Calculations on AlB2-type tantalum diboride with hybrid DFT (HSE06) yield a K_HSE06 of 325 GPa, a shear modulus calculated with the HSE06 hybrid functional of 216 GPa and a HSE06 Young's modulus of 530 GPa. In the lab, it shows a bulk modulus of 336.3 GPa (AlB2-type hexagonal, powder, equation of state from high-pressure X-ray diffraction), a shear modulus of 228 GPa (powder) and a Young's modulus of 550 GPa.